First-principles data

At the r²SCAN level, K2ZnSe2 (Ibam) shows a volume of 29 Å³/atom.
According to r²SCAN, NbW2Mo4 (No. 12) (-0.8% axial strain in the [001] direction) has a volume of 16 Å³/atom.
At the DFT-LDA level, SNF3 (No. 62) (P = 6 GPa) shows a volume of 11 Å³/atom.
At the r²SCAN level, BaZnIn (No. 194) shows a volume of 31 Å³/atom.
As measured, Ca3SnO (Pm-3m) at ambient pressure has a volume of 22.59 Å³/atom (diffraction). At the r²SCAN level, antiperovskite Ca3SnO (Pm-3m) (at 0.5 GPa) shows a volume of 22 Å³/atom.
According to PET-OMat-S (machine-learned potential), W2Cu (No. 194) has a volume of 15 Å³/atom.
According to GGA-PBEsol, ordered Ga0.875Al0.125N (No. 8) (P = 2 GPa) has a volume of 11 Å³/atom.
According to GGA-PBEsol, BaMg2Hg3O6 (C2/m) has a volume of 16 Å³/atom.